First-principles data

Compound  Space group  System  Theory  Remark  Result  expt.
HP3-S2Si  -  -  GGA-PBEsol  -  bulk modulus 27 GPa  -
cubic AuGaLiSc  F-43m, No. 216  -  DFT-LDA  -  theoretical smallest direct gap 1.250 eV  -
Ca3Al2Te6  R3  -  r²SCAN  -  formation energy -1.08 eV/atom  -
cubic CaLi2Si  F-43m, No. 216  -  PBE0  -  theoretical band gap 1.20 eV  -
monoclinic HfSi2W  P21/m, No. 11  -  GGA-PBEsol  -  density of states within about 0.2 eV of the Fermi level 0.329 states/eV per atom; shear modulus (Hill average) 105.8 GPa; Young's modulus (Hill average) 268.3 GPa; Poisson's ratio (Hill average) 0.268; longitudinal speed of sound in a polycrystal 5.431 km/s; transverse speed of sound in a polycrystal 3.056 km/s  -
hexagonal CuIn  P6/mmm, No. 191  -  GGA-PBEsol  -  volume 18.0 Å³/atom  -
tetragonal LiTe2Y  I41/amd, No. 141  -  r²SCANh  -  theoretical smallest direct gap 1.759 eV  -
orthorhombic Ga4NSb3  Pmm2, No. 25  -  r²SCAN+SOC  -  density of states within about 0.2 eV of the Fermi level 0.075 states/eV per atom  -
orthorhombic Co4Ge4HfZr  Cmmm, No. 65  -  GGA-PBEsol  -  density of states within about 0.4 eV of the Fermi level 0.689 states/eV per atom; shear modulus (Hill average) 84.60 GPa; Young's modulus (Hill average) 219.6 GPa; highest zone-centre vibration of the computed cell 353.5 cm⁻¹; energy of mixing from Co2ZrGe2 and Co2HfGe2 in the I4/mmm structure 0.014 meV/atom; Poisson's ratio (Hill average) 0.298  -
BaSrAg2S2Se  Cm  at 2 GPa  GGA-PBEsol  doubtful  mean electronic relative permittivity 7.656; long-wavelength refractive index (mean over directions) 2.767  -
cubic Pt  Fm-3m, No. 225  +1% uniaxial strain parallel to [001]  HSE  -  volume 15.2 Å³/atom  unstrained Pt (Fm-3m): volume = 15.08 Å³/atom (diffraction)
rhombohedral Al4AsInP4  R3m, No. 160  -  r²SCAN  -  mean electron effective mass 0.34 m_e  -